First-principles data

NbSiSe$_{4}$Br$_{4}$ (space group No. 2) was studied in r²SCAN+D4, where its density equals 4.06 g/cm³ and its energy above competing phases equals 34 meV/atom.
Within DFT (r2SCAN), HfMnP (space group P-62m) (remark: the magnetic order is undecided) is found to have a largest atomic moment of 2.60 μB, a magnetisation of 0.00 T, a size of the spin polarisation at Fermi level of 0.0 % and a lead of parallel spins over the best other order of -95 meV per magnetic atom. When HfMnP (orthorhombic TiNiSi-type, Pnma) is measured, the saturation moment per atom is 0.6667 μB (2 K, magnetometry).
BaSiOSe$_{2}$ (space group No. 19) was studied in DFT-PBE, where its density equals 4.28 g/cm³, its energy above competing phases equals 22 meV/atom and its cohesive energy equals 4.81 eV/atom.
Co$_{5}$NaO$_{8}$ (space group No. 216) was studied in DFT-PBE, where its density equals 5.35 g/cm³, its energy above competing phases equals 51 meV/atom, its cohesive energy equals 4.74 eV/atom and its states at Fermi level equals 0.80 per eV per atom.
Within DFT (r2SCAN), GaTi$_{2}$ (space group No. 194) is found to have a density of 5.58 g/cm³, an energy above competing phases of 125 meV/atom, a cohesive energy of 4.40 eV/atom and a states at Fermi level of 0.43 per eV per atom.
Within r²SCAN+rVV10, TlTe$_{2}$ (space group No. 71) is found to have a formation energy of -0.15 eV per atom.
Rh$_{4}$Fe$_{3}$Mn (space group No. 229) was studied in DFT (r2SCAN), where its net magnetic moment equals 2.28 μB per atom.
Within DFT-PBE, LiTaOsSi (space group F-43m) is found to have a computed least direct gap of 1.68 eV.
SnCd$_{2}$S$_{4}$ (space group No. 74) was studied in an optimally tuned hybrid with spin-orbit coupling, where its computed band gap equals 1.42 eV.
Within DFT (r2SCAN), RhSrH$_{8}$ (space group No. 107) is found to have a net magnetic moment of 0.00 μB per atom.
PdK$_{2}$O$_{3}$ (space group No. 12) (spin polarization neglected) was studied in DFT-PBE, where its density equals 4.41 g/cm³ and its cohesive energy equals 3.35 eV/atom. Experimentally, PdK2O3 (orthorhombic) has a density of 3.6 g/cm³ (single crystal, X-ray density, X-ray diffraction).
Within DFT-PBE, Rh$_{2}$BaB$_{2}$C (space group No. 139) is found to have a bulk modulus of 149 GPa.
Within r²SCAN+rVV10, Bi$_{2}$AgNa$_{5}$ (space group No. 122) is found to have a volume of 25.3 Å³ per atom.
Within DFT (r2SCAN), V$_{2}$CH (space group No. 60) is found to have a shear modulus of 163 GPa and a Young's modulus of 408 GPa.
Within DFT-PBEsol, ReNiLaO$_{6}$ (space group No. 11) is found to have a density of 7.10 g/cm³.
Within r²SCAN+rVV10, Nb12Re5S2 (space group I4/mmm) is found to have a density of 11.09 g/cm³, a cohesive energy of 7.14 eV/atom and a states at Fermi level of 0.38 per eV per atom.
barium chromate(V) (Ba$_{3}$Cr$_{2}$O$_{8}$) (space group No. 166) was studied in hybrid DFT (HSE06), where its computed band gap equals 1.98 eV.
Li2Sc2CS2 (space group R-3m) was studied in DFT (r2SCAN), where its bulk modulus equals 88 GPa.
MnBa$_{3}$SbF$_{5}$ (space group No. 129) was studied in r²SCAN+U, where its formation energy equals -3.34 eV per atom.
La2CuAlO6 (space group R-3) was studied in DFT (r2SCAN), where its formation energy equals -2.89 eV per atom.
Within DFT-PBE, ZrGa (space group I41/amd) is found to have a shear modulus of 74 GPa and a Young's modulus of 183 GPa.
KMoCl6 (space group C2) was studied in r²SCAN+U+rVV10, where its volume equals 27.9 Å³ per atom.
Within DFT (r2SCAN), NiTiGe (space group No. 186) (spin polarization neglected) is found to have a volume of 14.0 Å³ per atom.
Within DFT (r2SCAN), magnesium chloride fluoride (MgClF) (space group No. 129) is found to have a formation energy of -2.83 eV per atom.
Within DFT (r2SCAN), Ca5Ir2N6 (space group I4/mmm) is found to have a density of 5.51 g/cm³, an energy above competing phases of 27 meV/atom, a cohesive energy of 4.85 eV/atom and a states at Fermi level of 0.30 per eV per atom.
PbAuBa (space group No. 189) was studied in DFT-PBE, where its formation energy equals -0.61 eV per atom.
CuIrGe$_{4}$ (space group No. 140) was studied in DFT (r2SCAN), where its bulk modulus equals 90 GPa.
Within hybrid DFT (HSE06), Zn$_{4}$Cs$_{3}$Sb$_{5}$O$_{18}$ (space group No. 12) is found to have a computed band gap of 2.17 eV.
Fe$_{5}$F$_{14}$ (space group No. 5) was studied in r²SCAN+U, where its largest atomic moment equals 4.08 μB, its magnetisation equals 0.17 T and its lead of parallel spins over the best other order equals -100 meV per magnetic atom.
ScOs3B4 (space group P63/m) was studied in DFT (r2SCAN), where its net magnetic moment equals 0.00 μB per atom.
Cs2TlNiO4 (space group Aem2) was studied in r²SCAN+U, where its volume equals 21.1 Å³ per atom.
Within r²SCAN+rVV10, TaHfBiS$_{6}$ (space group No. 146) is found to have an exfoliation energy of 18.1 meV/Å².